vacancy-ordered double perovskite cesium hexachlorostannate(IV) in #225 by PBE => density 3.184 g/cm³, mean distance to the nearest neighbour 2.775 Å, lattice constant a 10.76 Å, mean distance from the Cs site to its 12 nearest neighbours 3.810 Å [expt.: a = 10.37 Å (K2PtCl6 type (J1_1))]
rhombohedral ordered Ta0.25Nb0.75C in #166 by r²SCAN+SOC => density of states within about 0.2 eV of the Fermi level 0.353 states/eV per atom
orthorhombic LiGe2C4 in #38 by PET-OMAD-S (machine-learned potential) (remark: doubtful: it relaxed to a cell whose proportions differ from the given one's by over 8%; without LO-TO splitting) => top optical phonon 1335 cm⁻¹
tetragonal Fe3Pt in #123 by PBEsol => density 12.17 g/cm³, mean distance to the nearest neighbour 2.482 Å, lattice constant a 2.871 Å, lattice constant c 6.002 Å, mean distance from the Pt site to its 8 nearest neighbours 2.617 Å
cubic ordered Sc0.75In0.25N in #215, (111) biaxial strain, ε = +0.5% by PBEsol => calculated smallest direct gap 2.063 eV
Ag3BrI2 in P-3m1 by r2SCAN => hole mass (harmonic mean over directions) 0.496 m_e
rhombohedral HfSi2N4 in #160, (11-20) biaxial strain, ε = -1% by HSE06@PBE => calculated band gap 3.65 eV
D022 tantalum trialuminide in #139, uniaxial ε_[110] = +2%, ε_⊥ = 0 by EAM (force field) => energy relative to the unstrained cell 4.233 meV/atom, uniaxial stress, positive in tension 3.823 GPa
rhombohedral HfZn2SiO6 in #146 by PBE0@PBE => calculated band gap 6.16 eV
zinc-blende ZnS in #216 by r2SCAN (remark: doubtful: it includes the strain energy of another functional's geometry) => energy of formation -1.01 eV per atom [expt.: formation enthalpy = -206.1 kJ/mol]
InScZnO4 in R3m, -0.8% biaxial strain in the (11-20) plane by PBE => calculated band gap 1.84 eV
tetragonal YTaO4 (yttrium tantalate) in #115, under 12 GPa by AM05 => volume 10.7 Å³ per atom [expt.: YTaO4 (P2/c) at ambient pressure: volume = 12.22 Å³/atom (diffraction)]
rhombohedral TaSiCSn in #160 by rev-vdW-DF2 => density of states within about 0.2 eV of the Fermi level 0.549 states/eV per atom, mean Fermi velocity 4.582 10⁵ m/s
ZrTiS2Se2 in P3m1, -2% biaxial strain in the (0001) plane by HSE06 (remark: doubtful: the gap is so narrow that the bands may be crossed or inverted) => calculated smallest direct gap 0.680 eV
cubic Pd2Si (palladium silicide) in #225 by r2SCAN => lowest optical phonon at the zone centre (negative if imaginary) 188.1 cm⁻¹
GaAlO3 in P21 by PBEsol => shortest distance from O to its first shell of neighbours 1.699 Å, longest distance from O to its first shell of neighbours 1.897 Å
In2O in Pn-3m by PBE (remark: without LO-TO splitting) => top optical phonon 256 cm⁻¹
trigonal ordered In0.5Ga0.5As in #156 by LDA (remark: without LO-TO splitting) => top optical phonon 255 cm⁻¹
rhombohedral ordered Si0.5Ge0.5 in #160, (11-20) biaxial strain, ε = +0.5% by r2SCAN (remark: doubtful) => mean electron mass 0.27 electron masses
monoclinic ordered AlAs0.875Sb0.125 in #6, ε_[010] = +2.4%, uniaxial by HSEsol => calculated smallest direct gap 1.836 eV
orthorhombic Cr2TiGe6 in #21 by PBE => volume 14.9 Å³ per atom
Re4S2SeTe5 in P3m1 by LDA => volume 21.0 Å³ per atom
CdI2-type platinum diselenide, (0001) biaxial strain, ε = -3% by r2SCAN => density of states within about 0.2 eV of the Fermi level 0.178 states/eV per atom, mean Fermi velocity 4.186 10⁵ m/s
ZnO (zinc(II) oxide) by HSE06@PBE => calculated band gap 2.57 eV [expt.: band gap = 3.35 eV (wurtzite, 300 K, direct)]